1. La$_5$SeP$_4$ in No. 166: PBEsol energy of formation -1.70 eV per atom
2. ZrTa$_3$Pt$_2$Ge$_4$ in No. 1, P1 order with 50% unlike pairs: PET-OMAD-S (machine-learned potential) volume 16.6 Å³ per atom
3. K$_3$TaSeTe$_3$ in No. 160, +0.5% uniaxial strain along [0001]: MACE-MPA-0 (machine-learned potential) energy relative to the unstrained cell 0.071 meV/atom, uniaxial stress, positive in tension 0.113 GPa
4. Cs$_3$Hg$_3$P$_2$ in No. 166: HSE06 density of states within about 0.2 eV of the Fermi level 0.701 states/eV per atom
5. Ba$_4$Ir$_2$AuZn in No. 187: HSE06 density of states within about 0.2 eV of the Fermi level 0.606 states/eV per atom
6. Pd7Li3 in C2/m: PBEsol density of states within about 0.2 eV of the Fermi level 0.785 states/eV per atom
7. PbZnTe$_2$ in No. 123: SOGGA lowest optical phonon at the zone centre (negative if imaginary) -68.32 cm⁻¹
8. La$_2$Sc$_2$HfZrPt$_4$ in No. 21: MGGAC calculated band gap 0.00 eV
9. LiMgRh8Zn2Ga4 in I4/mmm: PBEsol density of states within about 0.4 eV of the Fermi level 0.436 states/eV per atom
10. CsRbV$_2$N$_4$ in No. 216: HSE12 calculated band gap 1.54 eV
11. delta-AuSn, +1.5% uniaxial strain along [0001], other dimensions held: r2SCAN density of states within about 0.2 eV of the Fermi level 0.322 states/eV per atom, mean Fermi velocity 11.99 10⁵ m/s
12. La$_2$AsTe in No. 194: HSE12 density of states within about 0.2 eV of the Fermi level 0.408 states/eV per atom
13. TiMn$_2$S$_6$ in No. 12, at 4 GPa: rev-vdW-DF2 longest distance from Ti to its first shell of neighbours 2.388 Å, change in volume -8.587 %
14. post-aragonite barium carbonate: TASK mean electron mass 1.94 electron masses
15. MnPt$_3$Ni$_4$ in No. 123: HSE06 (remark: not the ground state; doubtful: it includes the strain energy of another functional's geometry) energy of formation -0.27 eV per atom
16. Mg2BeCd2HgS6 in Pm: SCAN energy of formation -1.01 eV per atom
17. Ti$_3$Pd$_5$ in No. 123: PBEsol bulk modulus 183 GPa
18. Ta5Nb3 in Im-3m: r2SCAN-L calculated band gap 0.00 eV
19. Sc$_7$V$_2$Te$_2$ in No. 44: PBEsol net moment 0.39 μB per atom
20. Pb$_2$ZrO$_2$Se$_2$ in No. 139, +3% uniaxial strain along [110]: PBEsol calculated smallest direct gap 1.570 eV
21. wolframite-type MgWO4 in P2/c, +1.5% uniaxial strain along [100]: PBEsol lowest optical phonon at the zone centre (negative if imaginary) 99.47 cm⁻¹, mean electronic relative permittivity 4.411, long-wavelength refractive index (mean over directions) 2.100 [experiment: unstrained MgWO4 (P2/c): refractive index = 1.988 (at 633 nm, least principal value, prism coupler)]
22. MgRh$_4$ZnGa$_2$ in No. 119: r2SCAN density 9.731 g/cm³, mean distance to the nearest neighbour 2.585 Å, lattice constant a 6.026 Å, lattice constant c 12.05 Å
23. Ca$_3$Cd$_2$As$_4$ in No. 12: r2SCAN density 4.915 g/cm³, mean distance to the nearest neighbour 2.755 Å, lattice constant a 15.68 Å, lattice constant b 4.347 Å, lattice constant c 6.946 Å, β of the conventional cell 113.0 °
24. α-germanium selenide in No. 62, -0.75% uniaxial strain along [010]: rev-vdW-DF2 volume 23.6 Å³ per atom [experiment: unstrained GeSe (Pnma): volume = 22.91 Å³/atom (diffraction)]
25. LaFeCN in No. 129, at 15 GPa: r2SCAN density of states within about 0.2 eV of the Fermi level 0.362 states/eV per atom
26. lanthanum hexaboride (LaB$_6$) in No. 221: PBEsol bulk modulus 180 GPa [experiment: bulk modulus = 173 GPa (CaB6 type)]
27. MnAu$_3$Ga in No. 11, spins ferromagnetic: PBEsol energy of formation -0.10 eV per atom
28. BaCo2Ge in P63/mmc, at 1.5 GPa: r2SCAN (remark: doubtful) orbital moment of the most magnetic element 0.055 μB
29. Hf$_4$MoSi$_3$ in No. 140: SevenNet-l3i5 (machine-learned potential) energy of formation -0.72 eV per atom
30. 211 MAX phase Ti$_2$AlC, +4.5% biaxial strain in the (10-10) plane, other dimensions held: PBEsol density of states within about 0.2 eV of the Fermi level 0.351 states/eV per atom, energy relative to the unstrained cell 56.00 meV/atom, mean in-plane stress, positive in tension 13.11 GPa
31. CuCrTe2 in R-3m: HSE06 (remark: doubtful) calculated band gap 0.23 eV
32. MgCd$_3$Te$_4$ in No. 221: HSE06 calculated band gap 0.00 eV